Q: What does r²SCAN give for ThNF [P4/nmm]?
A: The heat of formation is -3.01 eV atom⁻¹.

Q: What does r²SCAN+U give for Mn2Fe3Ti3O12 [P1, triclinic]?
A: The heat of formation is -2.47 eV atom⁻¹.

Task: estimate the HSEsol result for RbGeCl3 [P21/m].
Answer: heat of formation -1.40 eV atom⁻¹

Task: estimate the r²SCAN+rVV10 result for Mg3Fe2O4(OH)4 [P-3m1, trigonal].
Answer: heat of formation -1.95 eV atom⁻¹

Task: estimate the r²SCAN result for NaRhGeO4 [Pmmn, orthorhombic].
Answer: heat of formation -1.58 eV atom⁻¹

Task: estimate the r²SCAN result for AcIn3 [Pm-3m, cubic].
Answer: heat of formation -0.49 eV atom⁻¹

Task: estimate the HSE result for SrCO3 [R32].
Answer: heat of formation -2.33 eV atom⁻¹
Measurements on SrCO3 (strontianite, Pnma) find a formation enthalpy of -1218 kJ/mol, or -2.525 eV/atom (298 K).

Task: estimate the r²SCAN result for Pb2CdWO6 [R3].
Answer: heat of formation -1.74 eV atom⁻¹

Q: What does r²SCAN give for Mn2FeSi [F-43m, cubic]?
A: The heat of formation is -0.22 eV atom⁻¹.

Q: What does r²SCAN give for strontium metatantalate [P-31m, trigonal]?
A: The heat of formation is -3.27 eV atom⁻¹.

Q: What does r²SCAN+U give for GeVO3 [R-3]?
A: The heat of formation is -2.04 eV atom⁻¹.

Task: estimate the r²SCAN+rVV10 result for AuI [Pmma] (no spin).
Answer: heat of formation 0.10 eV atom⁻¹
In experiments on AuI (P42/ncm), the formation enthalpy is 0 eV/atom (powder, 298.15 K, evaluated thermochemical table).

Q: What does r²SCAN give for BaNi5As3 [Cmcm, orthorhombic]?
A: The heat of formation is -0.54 eV atom⁻¹.

Q: What does r²SCAN give for ZrMoP [Pnma, orthorhombic]?
A: The heat of formation is -0.99 eV atom⁻¹.

Q: What does r²SCAN give for GeSi2O6 [C2]?
A: The heat of formation is -2.58 eV atom⁻¹.

Task: estimate the r²SCAN result for NbVC2 [I4_1/amd, tetragonal].
Answer: heat of formation -0.52 eV atom⁻¹